With hybrid DFT (HSE06), we obtain for B2 N1 P1 (space group R3m) a computed E_gap of 1.0 eV.
With LC-ωPBE, we obtain for Ga6P2AsSb3 (space group P3m1) a computed lowest direct band-gap energy E_dir of 4.412 eV.
With r2SCAN+SOC, we obtain for ordered Hf0.5Ti0.5Ir2Zn (space group P4/mmm) a DOS within ~0.2 eV of EF of 0.110 states/eV per atom.
With GW (G₀W₀@HSE06), we obtain for Cu2 Se2 Sr1 (space group P-3m1) a computed E_gap of 1.6 eV.
With DFT-PBEsol, we obtain for Bi1 O2 Sb3 Se4 (space group Cm) a me* of 0.29 m_e.
With DD-RSH-CAM, we obtain for Br1 H3 O1 (space group R3m) a computed lowest direct band-gap energy E_dir of 7.812 eV.
Calculations on Ir1 Rh1 (space group R-3m) with MACE-MPA-0 (machine-learned potential) yield a formation energy from the elements of 0.0 eV/atom.
Calculations on Be2 Cd1 S2 Se1 (space group Cmc21) with DFT (r2SCAN) yield a hole eff. mass (directional harmonic avg.) of 0.448 m_e.
Calculations on Au2 In1 Y1 (space group Fm-3m) (on the lattice of ZrAu2In) with vdW-DF2 (remark: without LO-TO splitting) yield a top zone-centre optical mode of 139 1/cm.
With DFT (r2SCAN), we obtain for ordered Sn0.125Si0.875 (space group R3) (on the lattice of GeSi7) a DOS within ~0.2 eV of EF of 0.062 states/eV per atom.
Calculations on KBiSe2 (space group R3m) (at 3 GPa) with DFT-PBEsol yield a low-frequency dielectric constant of 25.
Calculations on Ba2 O1 S3 Ti1 (space group Immm) with DFT-PBEsol (remark: doubtful: two programs disagree under PBEsol; without LO-TO splitting) yield a top zone-centre optical mode of 336 1/cm.
Calculations on NbIr (space group Cmmm) with HSE12s yield a computed E_gap of 0.0 eV. As measured, NbIr (phase not stated) has a band gap of 0 eV (a metal, no gap).
Calculations on LaAu2InO4 (space group P-3m1) with r2SCAN+D3(BJ)-ATM (remark: doubtful) yield a hole eff. mass (directional harmonic avg.) of 0.728 m_e.
With DFT (r2SCAN), we obtain for rhombohedral CuFeO2 (remark: without LO-TO splitting) a top zone-centre optical mode of 683 1/cm. Experimentally, it has a highest zone-centre phonon of 692 cm⁻¹ (delafossite 3R rhombohedral, single crystal, 300 K, polarized micro-Raman).
Calculations on BaCaTiSnO6 (space group F-43m) with DFT-PBEsol (remark: doubtful) yield a me* of 3.02 m_e.